Calculated properties

| formula | space group | case | functional | result | experiment |
|---|---|---|---|---|---|
| Bi3N4 | - | 2D form | DFT-LDA | work function φ 6.41 eV | - |
| Ge2N2O | Cmc2_1, no. 36 | - | DFT-LDA | theoretical band gap E_g 2.79 eV | - |
| ordered AlSe0.5S0.5 | P-6m2, no. 187 | +2.25% biaxial strain in the (0001) plane, other dimensions held | GW (G₀W₀@PBE) | theoretical band gap E_g 2.18 eV | - |
| AlGa2InAs4 | Pm, no. 6 | - | GGA-PBEsol | mean atomic volume 24.0 Å3/atom | - |
| PbTiO3 | I4/mcm | - | B3LYP | theoretical band gap E_g 3.04 eV | - |
| TaLuO4 | P-4m2, no. 115 | - | GGA-PBE | theoretical band gap E_g 2.10 eV | - |
| hexagonal La2O3 | P-3m1, no. 164 | -1.5% biaxial strain in the (0001) plane | r2SCANh+D4 | theoretical direct gap E_g,dir 5.186 eV | La2O3 (C-form, Ia-3): optical gap 5.6 eV (film, onset of strong absorption, UV absorption edge) |
| cubic TiCaO3 | - | - | GGA-PBE | mean high-frequency relative permittivity 6.144; polarization-averaged long-wavelength refractive index 2.479; linear birefringence (e-ray index minus o-ray index) 0.000 | TiCaO3 (Pnma): electronic permittivity 5.7 (single crystal, infrared reflectivity fit); TiCaO3 (perovskite, Pnma): size of the birefringence 0.017 (at 589 nm); TiCaO3 (perovskite, optically isometric): refractive index 2.38 (at 589 nm, stabilised by a few per cent calcium aluminate in solid solution) |